Calculated properties

| formula | space group | functional | ΔHf [eV/atom] | observed |
|---|---|---|---|---|
| Au₄Mg₅Sc | #166 | DFT-r2SCAN | -0.60 | - |
| MnZrH₃ | #63 | DFT-PBE | -0.31 | - |
| Ru₃Zr₃P₂S | #189 | DFT-PBE | -1.03 | - |
| PdMoNa₂As₂ | #115 | DFT-r2SCAN | -0.47 | - |
| NdIr2Ge2 | I4/mmm | DFT-r2SCAN | -0.85 | - |
| Ga₃K | #119 | DFT-PBE | -0.17 | - |
| MnLi₂O₃ | #71 | DFT-r2SCAN | -2.19 | MnLi2O3 (C2/m): formation enthalpy -1230 kJ/mol (powder, quoted experimental value) |
| LuCu5S4 | P21/m | DFT-PBE | -0.58 | - |
| CuCsH₂ | #15 | DFT-r2SCAN | -0.21 | - |
| NaNi3GaO5 | P2/m | DFT-r2SCAN | -1.49 | - |
| BeBa₂P₂ | #72 | DFT-r2SCAN | -1.06 | - |
| MnFeF6 | P21/c | r²SCAN+U | -2.70 | - |